- CuS (C2/m, no. 12): MACE-MPA-0 (machine-learned potential) mean atomic volume 16.3 Å³/atom; vs experimental value: CuS (P63/mmc): volume = 16.97 Å³/atom (diffraction)
- NaHoO2 (R-3m): rVV10+U mean atomic volume 14.0 Å³/atom
- Ge6SiC (P3m1), -2.4% biaxial strain in the (0001) plane: N12 mean atomic volume 18.7 Å³/atom
- LuSiNO2 (Imma, no. 74): DFT-PBEsol mean atomic volume 9.3 Å³/atom
- Ga2Sn4BiAs (Aem2, no. 39), +3.6% (001) biaxial strain: DFT-PBEsol mean atomic volume 32.0 Å³/atom
- NaCuSe (Cmme, no. 67): DFT-PBEsol mean atomic volume 24.3 Å³/atom; vs experimental value: NaCuSe (P4/nmm): volume = 19.11 Å³/atom (diffraction)
- Zr2ZnAl (P4/mmm, no. 123): DFT-PBEsol mean atomic volume 18.3 Å³/atom
- LiScO2 (R-3m, no. 166): r2SCAN+D3(BJ) mean atomic volume 12.3 Å³/atom
- SrBa2Te3 (P-3m1, no. 164): DFT (r2SCAN) mean atomic volume 41.9 Å³/atom
- Nb4TiC3 (P63/mmc, no. 194), 8 GPa: DFT (r2SCAN) mean atomic volume 12.8 Å³/atom
- CSi5 (C222, no. 21): DFT-PBEsol mean atomic volume 16.3 Å³/atom
- Ni4Cu3 (I4/mmm, no. 139), -1.5% (001) biaxial strain: MACE-MPA-0 (machine-learned potential) mean atomic volume 11.2 Å³/atom
- NiAlCl6 (C2/m, no. 12): rev-vdW-DF2 mean atomic volume 21.3 Å³/atom
- ScHfBi (I4/mmm, no. 139): optPBE-vdW mean atomic volume 24.2 Å³/atom
- InGa5AsBi5 (P3m1): DFT (r2SCAN) mean atomic volume 31.4 Å³/atom
- Ta4Ga3Al (Pmm2, no. 25): PET-OMat-S (machine-learned potential) mean atomic volume 16.6 Å³/atom